DFT results

At the TM level, W4Nb2C3Si3 in P3m1 shows a formation energy of -0.22 eV/atom. At the DFT-PBEsol level, Sc4Ga3N7 in Immm shows a formation energy of -1.21 eV/atom. At the DFT-PBEsol level, ZrNb3C4 in Pm-3m shows a formation energy of -0.71 eV/atom. According to SevenNet-0 (machine-learned potential), K2RhO2F in P-3m1, trigonal has a formation energy of -1.58 eV/atom. According to SOGGA11, Ca4Rh2NiPdZn2 in Cm has a formation energy of -0.44 eV/atom. According to MACE-MPA-0 (machine-learned potential), the V-Mn-Zn compound VMnZn in I4mm, tetragonal has a formation energy of -0.07 eV/atom. At the DFT (r2SCAN) level, CdZn3Hg2S5Se in Cm, monoclinic shows a formation energy of -0.68 eV/atom. According to PET-OMat-S (machine-learned potential), OsTlCl6 in R-3m (remark: doubtful: it relaxed to a cell whose proportions differ from the given one's by over 8%) has a formation energy of -0.81 eV/atom. At the hybrid DFT (HSE06) level, Cd2Mg4S5Se in R3m shows a formation energy of -1.28 eV/atom. According to DFT-PBEsol, lithium gallium ditelluride (LiGaTe2) in I4/mcm, tetragonal has a formation energy of -0.51 eV/atom. According to optB88-vdW, BaRh2Sb (barium rhodium antimonide) in R-3m, rhombohedral has a formation energy of -0.54 eV/atom. At the DFT (r2SCAN) level, LaAuOS in Cmme, orthorhombic shows a formation energy of -2.25 eV/atom. According to DFT (LDA), CaY2O4 (calcium yttrium oxide) in Fd-3m, cubic (remark: doubtful: it includes the strain energy of another functional's geometry) has a formation energy of -3.71 eV/atom. According to SCAN+rVV10, Hf2NbSb (hafnium niobium antimonide) in P4/mmm, tetragonal has a formation energy of -0.40 eV/atom. At the DFT-PBEsol level, Li2Sc2Se3Te in C2, monoclinic shows a formation energy of -1.28 eV/atom. At the DFT (r2SCAN) level, NaInSnF6 (sodium indium tin fluoride) in P312, trigonal shows a formation energy of -2.62 eV/atom. At the DFT-PBEsol level, ordered ZnSe0.2Te0.8 in I-4, tetragonal shows a formation energy of -0.45 eV/atom. According to RPA@r2SCAN, CuAu-ordered CuInS2 in P-4m2 has a formation energy of -0.71 eV/atom. Measurements on CuInS2 (I-42d) find a formation enthalpy of -222 kJ/mol (give or take 0.034, from 902 to 1,110 K, by Knudsen-cell mass spectrometry). At the DFT-PBEsol level, BaLuCu2Ge2 (barium lutetium copper germanide) in P-3m1, trigonal shows a formation energy of -0.57 eV/atom. At the PET-OMat-S (machine-learned potential) level, K2Li2SeTe in P4mm shows a formation energy of -1.15 eV/atom. At the hybrid DFT (HSE06) level, K2AuAs (potassium gold arsenide) in Cmcm, orthorhombic (remark: doubtful: it includes the strain energy of another functional's geometry) shows a formation energy of -0.56 eV/atom. According to vdW-DF2, the Ta-W-Co compound TaWCo4 in Cmmm, orthorhombic (remark: doubtful: it includes the strain energy of another functional's geometry) has a formation energy of 0.12 eV/atom. According to hybrid DFT (HSE06), Sc2N (scandium nitride) in R-3m, rhombohedral has a formation energy of -1.38 eV/atom. At the LAK level, BaScGaTe4 (barium scandium gallium telluride) in P-42m, tetragonal (remark: doubtful: it includes the strain energy of another functional's geometry) shows a formation energy of -1.14 eV/atom.